DFT results

rhombohedral KLi2As (space group R-3m, No. 166); PBEsol (remark: without LO-TO splitting); highest optical phonon frequency at Γ: 431 cm-1
Al4P3As (space group I-42m); r2SCAN (remark: without LO-TO splitting); highest optical phonon frequency at Γ: 434 cm-1
tetragonal Ta2Pd3Ag (space group P4mm, No. 99); PBEsol (remark: without LO-TO splitting); highest optical phonon frequency at Γ: 207 cm-1
tetragonal AgCu2SbTe4 (space group I-42m, No. 121); MACE-MPA-0 (machine-learned potential) (remark: without LO-TO splitting); highest optical phonon frequency at Γ: 156 cm-1
monoclinic NaAl2S3I (space group Cm, No. 8); r2SCAN (remark: without LO-TO splitting); highest optical phonon frequency at Γ: 484 cm-1
trigonal TiSiC2 (space group P3m1, No. 156); PBEsol (remark: without LO-TO splitting); highest optical phonon frequency at Γ: 721 cm-1
tetragonal CaAg5Si (space group P4/mmm, No. 123); SevenNet-l3i5 (machine-learned potential) (remark: without LO-TO splitting); highest optical phonon frequency at Γ: 240 cm-1
MnRh2 (space group C2/m), on the lattice of MnPd2; r2SCAN (remark: without LO-TO splitting); highest optical phonon frequency at Γ: 196 cm-1
rhombohedral SrNiCu2 (space group R3m, No. 160); PET-OMat-S (machine-learned potential) (remark: without LO-TO splitting); highest optical phonon frequency at Γ: 247 cm-1
orthorhombic CuSbS (space group Pmn21, No. 31); PBEsol (remark: without LO-TO splitting); highest optical phonon frequency at Γ: 302 cm-1
HfPb2GeO8 (space group Cmm2), on the lattice of HfSn2GeO8; PBEsol (remark: without LO-TO splitting); highest optical phonon frequency at Γ: 815 cm-1
tetragonal Ca3Pd2Au (space group P4/mmm, No. 123); PBEsol (remark: without LO-TO splitting); highest optical phonon frequency at Γ: 232 cm-1
trigonal Ba2ZnH6 (space group P-3m1, No. 164), (0001) in-plane biaxial strain of -1.2%; r2SCAN+D4 (remark: without LO-TO splitting); highest optical phonon frequency at Γ: 1261 cm-1
SrHfSe3 (space group P-1); PET-MAD-S 1.6 (machine-learned potential) (remark: without LO-TO splitting); highest optical phonon frequency at Γ: 222 cm-1
CoSi (space group Pnma), +1% uniaxial strain along [010], other dimensions held; r2SCAN (remark: without LO-TO splitting); highest optical phonon frequency at Γ: 459 cm-1 [experimental value: unstrained CoSi (B20 cubic, P213): highest zone-centre phonon = 423.4 cm⁻¹ (single crystal, 40 K, inelastic neutron scattering)]
hexagonal HfCuSn (space group P63mc, No. 186), ε_[1-100] = -2%, uniaxial; MACE-MPA-0 (machine-learned potential) (remark: without LO-TO splitting); highest optical phonon frequency at Γ: 217 cm-1